DFT results

Within rVV10, ottemannite tin sesquisulfide (-1.5% (001) biaxial strain, out-of-plane dimension fixed) is found to have a calculated E_g^dir of 0.538 eV.
Cu₂CdSnS₂Se₂ in No. 5 (ε_biax = -0.75% in the (001) plane) was studied in HSE06, where its calculated E_g^dir equals 0.952 eV, its total energy per atom referenced to zero strain equals 0.701 meV/atom and its average in-plane stress (σ_xx + σ_yy)/2 (tensile > 0) equals -0.645 GPa.
Na₃TeH in No. 221 was studied in WC, where its calculated E_g^dir equals 2.882 eV.
Within v2-sregTM, In₂SnTe₅ in No. 1 is found to have a calculated E_g^dir of 1.009 eV.
Within HSE06, Ba₃SrO₄ in No. 221 is found to have a calculated E_g^dir of 3.458 eV.
Within HSE06, CsMg₄PAs₂ in No. 123 (at 4.5 gigapascals) is found to have a calculated E_g^dir of 1.575 eV.
In experiments on MgMoO4 (C2/m) at ambient pressure, the band gap is 4.97 eV (single crystal, optical absorption edge). Within r²SCAN, wolframite-type magnesium molybdate in No. 13 (at 6 gigapascals) is found to have a calculated E_g^dir of 2.991 eV.
Within HSE06, GeSi₅ in No. 44 (ε_[010] = -2.25%, uniaxial) is found to have a calculated E_g^dir of 1.606 eV.
HfSH₂ in No. 160 was studied in HSE06, where its calculated E_g^dir equals 1.154 eV.
Hf2ZrSe4Te2 in P3m1 was studied in MGGAC (remark: doubtful: the gap is so narrow that the bands may be crossed or inverted), where its calculated E_g^dir equals 0.828 eV.
monoclinic silver carbonate (at 7.5 gigapascals) was studied in CAM-B3LYP, where its calculated E_g^dir equals 6.102 eV.
Mg2Sc2MoWO8 in C2/m (at 5 GPa) was studied in HSE06 (remark: not the ground state), where its calculated E_g^dir equals 1.790 eV and its max. atomic spin moment m_s equals 1.643 Bohr magnetons.
As measured, unstrained SnS (orthorhombic, Pnma) has a smallest direct gap of 1.3 eV (bulk). Within HSE06, orthorhombic tin monosulfide in No. 62 (ε_biax = -1.2% in the (010) plane) is found to have a calculated E_g^dir of 1.609 eV.
AlSiS in No. 166 (ε_biax = +1.5% in the (0001) plane) was studied in DD-PBE0, where its calculated E_g^dir equals 2.214 eV.
LiMgInO₃ in No. 44 was studied in MVS, where its calculated E_g^dir equals 4.009 eV.
Within HISS, MgCa₃O₄ in No. 215 is found to have a calculated E_g^dir of 5.239 eV.
CsH₂I in No. 59 (ε_biax = +2.4% in the (001) plane) was studied in HISS, where its calculated E_g^dir equals 5.879 eV.
half-Heusler TiIrAs in No. 216 (ε_biax = -0.5% in the (001) plane) was studied in TASK, where its calculated E_g^dir equals 1.529 eV.
Ag₂H₆P₂IBr in No. 6 was studied in HSE06, where its calculated E_g^dir equals 3.453 eV.
ZrSe₂I₂ in No. 12 (ε_biax = +2% in the (001) plane) was studied in GW (G₀W₀@r²SCAN), where its calculated E_g^dir equals 2.365 eV.
Within GLLB-SC, MgGa₂GeN₄ in No. 121 (-1.5% [001] uniaxial strain, lateral dimensions fixed) is found to have a calculated E_g^dir of 3.781 eV.
Mg2AgGaTe4 in I-42m (+4.5% uniaxial strain along [001]) was studied in r²SCAN+SOC, where its calculated E_g^dir equals 1.445 eV.
Experiment gives ZnO (wurtzite, P63mc) a band gap of 3.37 eV (bulk). Within PBE0, ZnO in R3m is found to have a calculated E_g^dir of 3.175 eV.
Within r²SCAN+SOC, strontium hexafluorogermanate in No. 225 (ε_biax = +1.2% in the (111) plane) is found to have a calculated E_g^dir of 7.253 eV.
Experimentally, Cs3Sb2Cl9 (orthorhombic beta phase, Pnma) has an optical gap of 2.98 eV (UV-vis diffuse reflectance). Within LDA, trigonal cesium antimony chloride in No. 164 is found to have a calculated E_g^dir of 1.952 eV.
As measured, MgZn2O3 (alloy, P63mc) has a band gap of 3.99 eV (film, optical transmission). MgZn2O3 in Immm was studied in HSE06, where its calculated E_g^dir equals 2.297 eV.
Within AM05, RbAgTe in No. 187 (same cell size and shape as CsAgTe) is found to have a calculated E_g^dir of 0.339 eV.
When unstrained Se (P3221) is measured, the smallest direct gap is 1.95 eV (at an unstated temperature). Within HSE06+D3(BJ), trigonal Se in P3121 (-3% biaxial strain in the (0001) plane) is found to have a calculated E_g^dir of 1.472 eV.
AcRhH₆ in No. 166 (ε_biax = -2% in the (0001) plane) was studied in HSE06, where its calculated E_g^dir equals 3.311 eV, its total energy per atom referenced to zero strain equals 3.787 meV/atom and its average in-plane stress (σ_xx + σ_yy)/2 (tensile > 0) equals -3.099 GPa.
Bi2WO6 in Aea2 (at 2 GPa) was studied in HSE06, where its calculated E_g^dir equals 3.126 eV.
bromosilane in No. 36 (at 1 gigapascals) was studied in TASK, where its calculated E_g^dir equals 6.783 eV.
Within PBEsol, Cs2PdH6 in Fm-3m is found to have a calculated E_g^dir of 3.336 eV.